Simulation summary

DFT (PBEsol) predicts that Mg4Cd2TeSe5 in P1 has a minimum optical phonon frequency ω_min at the Γ point (imaginary modes negative) of 39.03 cm⁻¹, an average ε∞ of 5.700 and a static refractive index n(0) averaged over directions of 2.388. When KGaO2 (Pbca) is measured, the volume is 15.07 Å³/atom (diffraction). PBEsol+D3 predicts that KGaO2 in P-3m1 has a V/N of 12.0 Å³/atom. MACE-MPA-0+D3(BJ) (machine-learned potential) predicts that Na3Li5S4 in Pm has a shear modulus (VRH average) of 14.03 GPa, a VRH Young's modulus of 37.17 GPa, a maximum phonon frequency at Γ (simulation cell) of 470.2 cm⁻¹, a VRH Poisson's ratio of 0.325, a longitudinal wave velocity of the polycrystalline aggregate of 5.341 km/s and a S-wave velocity of the polycrystalline material of 2.721 km/s. DFT-LDA predicts that MgHfN2 in I41/amd (remark: doubtful: it includes the strain energy of another functional's geometry) has a ΔEf of -1.78 eV per atom. DFT (PBEsol) predicts that CoAlGe in P4/nmm has a DOS within ~0.2 eV of EF of 0.470 states/eV per atom, a spin polarization near EF of 25.07 %, a shear modulus (VRH average) of 71.47 GPa, a VRH Young's modulus of 182.2 GPa, a C11 of 220.3 GPa and a C12 of 65.21 GPa. HSE06 hybrid DFT gives Zr2TeSe in Imma a V/N of 25.0 Å³/atom. r2SCAN+D3(BJ)-ATM gives Be2CdZnTe4 in P3m1 a minimum optical phonon frequency ω_min at the Γ point (imaginary modes negative) of 28.44 cm⁻¹, an average ε∞ of 7.221 and a static refractive index n(0) averaged over directions of 2.687. HISS gives Mg2ZrIn in P4/mmm a computed electronic band gap of 0.00 eV. HSE06 hybrid DFT gives Hg2Zn2TeS3 in Cm a ΔEf of -0.52 eV per atom. MACE-MPA-0 (machine-learned potential) gives Mn2CuMoO6 in R3 a bulk modulus B0 of 81 GPa. HSE06 hybrid DFT predicts that CuMn2InS4 in I-42m has a V/N of 21.8 Å³/atom. r2SCAN meta-GGA gives V3Te in Pm-3n a VRH Poisson's ratio of 0.265, a longitudinal wave velocity of the polycrystalline aggregate of 6.454 km/s, a S-wave velocity of the polycrystalline material of 3.648 km/s and a Debye temperature (elastic) of 494.4 K. BEEF-vdW gives InAlP2 in P-4m2 (+1% biaxial strain in the (110) plane) an E(ε) − E(0) of 1.502 meV atom⁻¹ and an average in-plane stress (tensile positive) of 1.013 GPa. Measurements on unstrained ZnSe (F-43m) find a band gap of 2.7 eV (bulk). HSE06 hybrid DFT gives zinc-blende ZnSe in F-43m (uniaxially strained by -3% along [001]) a computed electronic band gap of 2.36 eV. DFT-LDA gives ScCu5 in P6/mmm a V/N of 13.2 Å³/atom. PET-OMat-S (machine-learned potential) gives ScInAl2N4 in C2/m a V/N of 10.3 Å³/atom. r2SCAN meta-GGA gives InGaAl2P2Sb2 in P2 (ε_biax = +2.4% in the (001) plane, all other strains zero) a minimum optical phonon frequency ω_min at the Γ point (imaginary modes negative) of 65.04 cm⁻¹. HSE06 hybrid DFT predicts that ZnCdAl2Ga2O8 in C2/m has an average distance from Ga to its 4 nearest neighbors of 1.996 Å and an average distance from Al to its 4 nearest neighbors of 1.815 Å. DFT (PBEsol) gives Li3RhO4 in Cmmm ((010) plane strained biaxially by +2%) a total magnetic moment per atom of 0.00 μ_B/atom. HSE06 hybrid DFT predicts that ZnHgO2 in C2/c has a computed electronic band gap of 2.30 eV. r2SCAN meta-GGA gives ScWF6 in Fm-3m a V/N of 16.6 Å³/atom. PET-OMat-S (machine-learned potential) gives Cu2HgGeS2Te2 in Fmm2 (remark: without LO-TO splitting) a highest Γ-point phonon frequency of 296 cm⁻¹. HLE17 gives CdHgZn2Se4 in Cm a computed electronic band gap of 1.16 eV. DFT (PBEsol) gives NiMgZn5 in P4/mmm (remark: without LO-TO splitting) a highest Γ-point phonon frequency of 264 cm⁻¹. DFT (PBEsol) gives TiSi3C4 in Pmm2 a ΔEf of -0.14 eV per atom. optB86b-vdW predicts that Na6TePo2 in Immm (remark: doubtful: it includes the strain energy of another functional's geometry) has a ΔEf of -0.85 eV per atom. r2SCAN+SOC predicts that W2IrNi in Pmm2 (uniaxially strained by -1.5% along [100]) has a DOS within ~0.2 eV of EF of 0.624 states/eV per atom, an avg. Fermi velocity vF of 4.216 10⁵ m/s, an E(ε) − E(0) of 5.047 meV atom⁻¹ and a uniaxial tensile stress (negative in compression) of -7.755 GPa. r2SCAN meta-GGA predicts that BiNbO4 in C2 (lattice fixed to that of BiVO4) has a median energy of optical excitations of 7.395 eV. PET-OMat-S (machine-learned potential) predicts that TaTi2W3C3 in P3m1 has a bulk modulus B0 of 232 GPa. r2SCAN+D3(BJ) gives Pt3SeS3Te2 in P3m1 ((0001) plane strained biaxially by -1.2%) a DOS within ~0.2 eV of EF of 0.252 states/eV per atom, an E(ε) − E(0) of 2.948 meV atom⁻¹ and an average in-plane stress (tensile positive) of -1.982 GPa. r2SCAN meta-GGA predicts that WRh3 in I4/mmm (at 5 GPa) has a DOS within ~0.2 eV of EF of 0.990 states/eV per atom and an avg. Fermi velocity vF of 3.382 10⁵ m/s. HSE06 hybrid DFT gives Pb7Si3 in R3m a V/N of 34.2 Å³/atom.